[r²SCAN+U, with Eu²⁺ and U = 5 eV] Li₂SrEuBi₂ (space group P3̄m1), U: 5, valence: 2: uppermost filled 4f level position calculated with r2SCAN + Hubbard U = -2.0 eV, r2SCAN+U energy of the lowest unoccupied 4f state = 8.6 eV
[r2SCAN] Ra₂TiTaO₆ (space group Fm3̄m): calculated density = 9.29 g/cm^3, formation energy ΔE_cp relative to the most competing phases = -13 meV per atom, cohesive energy of the solid = 6.47 eV/atom, N(E_F) = 0.22 per eV per atom
[r2SCAN] MnPtCl6 (space group Fm-3m): average volume per atom = 28 A^3/atom
[r2SCAN] BaMn₃P₃ (space group Pmm2): largest atomic magnetic moment = 3.78 Bohr magnetons, net magnetization = 0.32 T, absolute value of the spin polarization at E_F = 87 %, FM stabilisation energy against the most favourable competing order = -262 meV per magnetic atom
[r2SCAN] Sr₂EuSnS₄ (space group Cmmm): largest atomic magnetic moment = 6.83 Bohr magnetons, net magnetization = 0.38 T, FM stabilisation energy against the most favourable competing order = 1 meV per magnetic atom
[HSE06] FeO (space group P42/mmc): magnetic moment per atom = 0.0 μB per atom
[r²SCAN+U] Fe₉NbO₁₆ (space group P3m1): magnetic moment per atom = 0.6 μB per atom
[r²SCAN+D4] SiCH6Br2 (space group Cm): average volume per atom = 15 A^3/atom
[PBEsol+DMFT at 600 K with a fixed double counting] RuVSe (space group F4̄3m), double counting: fixed, kelvin: 600: magnetic-ion character at the poorer band edge in DMFT, set to 0 if gapless or if a wide band determines the gap = 0.0 %
[HSE06] PtGeS (space group Pca2₁): calculated E_g^dir = 2.01 eV
[r²SCAN+rVV10] GeOF₂ (space group Cmc2₁): incompressibility = 62 GPa
[r²SCAN+U] NiCoF6 (space group P21/c): calculated E_g^dir = 1.57 eV
[r2SCAN] ScZrFe₄ (space group F4̄3m): average volume per atom = 15 A^3/atom
[PBE] KIrO₃ (space group Cmcm): magnetic moment per atom = 0.0 μB per atom
[HSE06] Ba₄Cu₃FeO₈ (space group P4₂/mmc): calculated E_g^dir = 2.78 eV
[PET-OMat, quasi-harmonic to first order (on a structure that the potential relaxed and DFT didn't)] CsUSbO₆ (space group Imma): α_L (directional avg., 300 K, ML potential) = 5.5 10⁻⁶/K, MLIP-predicted mean CLTE, 300 K to 1000 K = 6.8 10⁻⁶/K, thermodynamic Grüneisen parameter at room temperature computed with a machine-learned interatomic potential = 0.74, a-axis CTE at room temperature (MLIP) = 10.1 10⁻⁶/K, linear thermal expansion coefficient along the b axis at room temperature from a machine-learned potential = -0.6 10⁻⁶/K, axial thermal expansivity (1/c)(dc/dT) at room temperature from an ML potential = 7.1 10⁻⁶/K
[r²SCAN+U] U₃O₈ (space group C2/m): largest atomic magnetic moment = 0.87 Bohr magnetons, net magnetization = 0.00 T, FM stabilisation energy against the most favourable competing order = -1 meV per magnetic atom
[r²SCAN+U] Cr3O8 (space group P-3) (remark: the magnetic order is undecided): largest atomic magnetic moment = 1.68 Bohr magnetons, net magnetization = 0.15 T, FM stabilisation energy against the most favourable competing order = 0.0 meV per magnetic atom
[r²SCAN+rVV10] Cs₂PdI₃Cl (space group Amm2): magnetic moment per atom = 0.0 μB per atom
[r²SCAN+rVV10] Pb(SCN)₂ (space group C2/c): magnetic moment per atom = 0.0 μB per atom
[an optimally tuned hybrid (PBE-based, with a spin-orbit correction)] Li₂PbF₆ (space group P3̄1m): calculated E_g,dir − E_g,fund (OT hybrid functional) = 0.27 eV
[PBE] K2TiReO6 (space group Fm-3m): ΔH_f = -2.2 eV/atom
[HSE06] KSi₂BS₆ (space group C2): calculated E_g^dir = 2.97 eV
[r2SCAN] Ba3Mg6Pt2Cu4 (space group I4/mmm): ΔH_f = -0.3 eV/atom
[r²SCAN+U] Fe2V3O8 (space group Cmc21): largest atomic magnetic moment = 3.97 Bohr magnetons, net magnetization = 0.00 T, FM stabilisation energy against the most favourable competing order = -39 meV per magnetic atom
[PBE] TmMgAg (space group P6̄2m): calculated density = 7.25 g/cm^3, formation energy ΔE_cp relative to the most competing phases = -33 meV per atom, N(E_F) = 0.78 per eV per atom
[PBE] Hf₅CuAu₄ (space group P4/n): ΔH_f = -0.5 eV/atom
[r²SCAN+D4] H3IO2 (space group P-1): calculated density = 3.26 g/cm^3, formation energy ΔE_cp relative to the most competing phases = 81 meV per atom
[r2SCAN] TlF (space group I4₁/amd): average volume per atom = 28 A^3/atom [experimental value: TlF (Pma2): volume 21.63 Å³/atom (diffraction)]
[r²SCAN+U+rVV10] KMoCl6 (space group C2): ΔH_f = -1.2 eV/atom
[r²SCAN+U] Cs₂Al₂U₃O₁₃ (space group R3̄m): ΔH_f = -3.1 eV/atom
[PBEsol] K₂RuNbO₆ (space group Imma): magnetic moment per atom = 0.0 μB per atom